Crystal	Symmetry	System	Method	Calculated energy band gap [eV]	observed
TiSi3O8	Immm	-	PBEsol	1.7	-
β-trisilicon tetranitride	-	-	PBE0@PBE	6.4	Si3N4 (amorphous): band gap 5.0 eV (298 K)
ordered Zr₀.₅Ti₀.₅O₂	P2/c	-	PW91	2.8	Zr0.5Ti0.5O2 (alloy, Pbcn): band gap 3.65 eV (diffuse reflectance at room temperature)
Ta2NbGe3Si3	C2	(001) surface, 13.3 Å film	PBE	0.0	-
yttrium oxide iodide	P4/nmm	2D sheet, 1-layer-thick film	LDA	3.4	-
rock-salt LuSe	Fm-3m	-	WC	0.0	-
MgMn₆Ge₆	P6/mmm	-	r2SCAN	0.0	-
ordered Sr₀.₅Ca₀.₅SnO₃	Fm3̄m	-	TASK	2.8	-
In5AlN6	P31m	(10-10) surface, 15.6 Å film	PW91	0.6	-
MoCo	-	film with its surfaces parallel to the (101) planes, parent-cubic {111} orientation, thickness of about 8 Å, with replacement of the outermost cobalt by nickel	r2SCAN+SOC	0.0	-
AlB2-type TiB2	P6/mmm	-	r2SCAN	0.0	band gap 0 eV (a metal, no gap)
ZrPtS₂Se₂	Pm	2D sheet, 1-layer-thick film	PBE+D3(BJ)	0.5	-